Computed values

Formula & Space group & Case & measured & Method & Remark & Result \\
\hline
NbVO5 & Cc & - & - & r2SCAN+U & without LO-TO splitting & top zone-centre optical mode 1012 cm^-1 \\
Cu4ZnTa3O12 & R3 & - & - & r2SCAN+U & - & calculated density 8.06 g cm⁻³; signed distance to the hull of all other phases (positive above) 70 meV per atom \\
Ge4S5 & I4/m & - & - & r2SCAN+rVV10 & - & ωp,a 3.59 eV; ωp (E ∥ b) 3.59 eV; plasma frequency for light polarized along c 5.37 eV; largest principal plasma frequency 5.37 eV \\
MgAuGa & P4/nmm & - & MgAuGa (P-62m): volume = 17.62 Å³/atom (296 K, diffraction) & r2SCAN & - & average volume per atom 18.4 A^3/atom \\
AgAuInAlTe4 & I-4 & - & - & HSE06 & - & computed min. direct gap 1.05 eV \\
ordered SnSe0.2S0.8 & Ama2 & - & - & r2SCAN & - & average volume per atom 26.4 A^3/atom \\
ordered GeSe0.75S0.25 & R3m & - & GeSe0.75S0.25 (alloy, Pnma): band gap = 1.27 eV (nanostructure, diffuse reflectance) & HSE06 & - & computed band-gap energy 0.64 eV \\
Bi2Sb & I4/mmm & start: r²SCAN & - & G0W0@r2SCAN & - & G0W0 quasiparticle lifetime of electrons 2 eV above the Fermi level 13.5 fs; inelastic mean free path (IMFP) of 2 eV electrons from G₀W₀ 18.2 nm; τh at 2 eV (G₀W₀) 11.2 fs; hole IMFP at 2 eV (G0W0) 11.0 nm; inelastic mean free path (IMFP) of 5 eV electrons from G₀W₀ 2.2 nm \\